Computed values

[PBE+D3(BJ)] β-Bi2Pd: volume = 24.0 Å³ per atom; vs measured: volume = 24.46 Å³/atom (diffraction)
[PET-MAD-S 1.6 (machine-learned potential)] rhombohedral perovskite rubidium germanium iodide, biaxially strained by -3% in the (10-10) plane: volume = 42.2 Å³ per atom; vs measured: unstrained RbGeI3 (Pm-3m): volume = 43.07 Å³/atom (diffraction)
[PET-MAD-S 1.6 (machine-learned potential)] 2H-gallium antimonide, 4 GPa: volume = 27.0 Å³ per atom
[PBEsol] LaTeCl (P4/nmm), uniaxial [110] strain of -1.2% (remark: without LO-TO splitting): ω_max(Γ) = 246 cm-1
[EAM (force field)] AlNi (R-3m), biaxially strained by +4.5% in the (0001) plane: strain-induced change in total energy = 37.05 meV/atom, direction-averaged in-plane stress σip (positive for tension) = 9.068 GPa
[PBE] Sr2TiRuO6 (I4/m), -2.4% biaxial strain in the (100) plane: c-axis length = 7.731 Å, calculated density = 5.840 g/cm^3, average nearest-neighbour interatomic distance = 2.087 Å, minimum first-shell coordination distance d_min of O = 1.917 Å, longest O–X distance (X = first-shell neighbor) = 1.981 Å, out-of-plane strain normal to (100) = 1.980 %
[PBEsol] Bi3TiAl2O9 (P4/mmm): formation energy per atom = -2.14 eV atom⁻¹
[CHGNet 0.3.0+D3(BJ) (machine-learned potential)] antimony trisulfide (Pnma), under uniaxial strain of +1.5% in the [010] direction, other dimensions fixed (remark: without LO-TO splitting): ω_max(Γ) = 256 cm-1
[PBE] ordered Sc0.5In0.5N (R-3m), uniaxial [0001] strain of +1.5%: mean transverse strain ε_trans = -0.272 %
[SCAN] Ba2CaPb3O9 (P-3m1): theoretical band-gap energy = 0.00 eV
[MACE-MPA-0+D3(BJ) (machine-learned potential)] Li2AgCl3 (Immm), biaxially strained by +2.4% in the (100) plane: volume = 18.7 Å³ per atom
[LDA+U] α-titanium nitride bromide (Pmmn), biaxially strained by -0.75% in the (001) plane: theoretical minimum vertical band gap = 0.969 eV